Simulation summary

Task: estimate the r²SCAN result for a (112̄0)-oriented surface of SrAgSb [P6₃/mmc, no. 194].
Answer: surface energy per unit area 0.7 J/m²

Task: estimate the r²SCAN result for Y₃Pd₂In₃ [P6̄2m, no. 189].
Answer: enthalpy of formation -0.8 eV atom⁻¹

Q: What does r²SCAN give for a (110)-oriented surface of NbAs [I4₁md, no. 109]?
A: The work function Φ is 4.0 eV.

Q: What does r2SCAN+rVV10 give for Hf3CuO [Cmcm]?
A: The rigidity modulus is 85 GPa and the elastic modulus is 219 GPa.

Task: estimate the r2SCAN+rVV10 result for Cd3Mo(H2PO3)8·4H2O [P1].
Answer: rigidity modulus 16 GPa and elastic modulus 41 GPa

Task: estimate the r²SCAN result for a (130)-oriented surface of BaYAgSe₃ [Cmcm, no. 63].
Answer: VBM depth below vacuum 4.5 eV

Q: What does r²SCAN give for a single osmium impurity atom in MgHf₅N₆ [C2/m, no. 12]?
A: The solution energy of Os is 3.38 eV, the Os solution enthalpy at saturation is 3.38 eV and the ΔV per Os atom is -3.4 Å³.

When Co2Si (Pnma) is measured, the volume is 10.89 Å³/atom (diffraction).
Task: estimate the r²SCAN result for Co₂Si [Pnma, no. 62].
Answer: mean atomic volume 10 Å3/atom

Task: estimate the r2SCAN+rVV10 result for LiTiO(AsO₄) [Pnma, no. 62].
Answer: mean atomic volume 11 Å3/atom

Q: What does G0W0 with spin-orbit coupling give for In₆WO₁₂ [R3̄, no. 148]?
A: The computed E_g is 3.8 eV.

Q: What does r²SCAN give for Ti3Si2 [P4/mbm]?
A: The crystallographic density D_x is 4.38 g/cc, the decomposition energy (negative if stable) is 13 meV/atom, the cohesive energy of the solid is 5.47 eV atom⁻¹ and the density of states at the Fermi level is 0.75 per eV per atom.

Task: estimate the r²SCAN result for a (114)-oriented surface of La₂Bi [I4/mmm, no. 139].
Answer: surface energy per unit area 0.8 J/m²

As measured, La (P63/mmc) has a cohesive energy of 4.47 eV per atom (0 K). As measured, La (double hcp, P63/mmc) has a density of 6.2 g/cm³ (298 K).
Task: estimate the r²SCAN result for alpha-La (non-spin-polarized).
Answer: crystallographic density D_x 6.19 g/cc, cohesive energy of the solid 3.93 eV atom⁻¹ and density of states at the Fermi level 1.625 per eV per atom

Task: estimate the r²SCAN result for Ba₂NbO(PO₄)₂F [P1, no. 1].
Answer: enthalpy of formation -3.0 eV atom⁻¹

Q: What does r2SCAN+rVV10 give for Ag₃Hg₂In₃Te₈ [P4̄, no. 81]?
A: The compression modulus is 44 GPa.

Q: What does r²SCAN give for a (010)-oriented surface of Ti₃PtC [Cmcm, no. 63]?
A: The work function Φ is 4.0 eV.

Q: What does r²SCAN give for In₂₈Ga₃AlO₄₈ [P1̄, no. 2]?
A: The rigidity modulus is 68 GPa and the elastic modulus is 181 GPa.

Q: What does r²SCAN give for CoNiSi [Pnma, no. 62]?
A: The rigidity modulus is 94 GPa and the elastic modulus is 246 GPa.

Q: What does r2SCAN+rVV10 give for Y₃GaS₂ [Cmcm, no. 63]?
A: The rigidity modulus is 51 GPa and the elastic modulus is 129 GPa.

Task: estimate the r²SCAN result for K₂FeC₄O₄ [Fddd, no. 70].
Answer: net spin moment 0.0 Bohr magnetons per atom

Task: estimate the HSE result for BeP₂ [C2/c, no. 15].
Answer: computed smallest direct gap 1.66 eV

Task: estimate the r²SCAN result for chalcopyrite MgSiAs₂ [I4̄2d, no. 122].
Answer: rigidity modulus 32 GPa and elastic modulus 83 GPa

Task: estimate the r²SCAN result for Sc2Nb3Ge3 [Amm2] (species: O2).
Answer: energy released on O₂ uptake 11.86 eV per molecule and gravimetric O₂ uptake in the first step 3.3 %

Task: estimate the r²SCAN result for W₂Ga₅ [P4/mbm, no. 127].
Answer: enthalpy of formation 0.0 eV atom⁻¹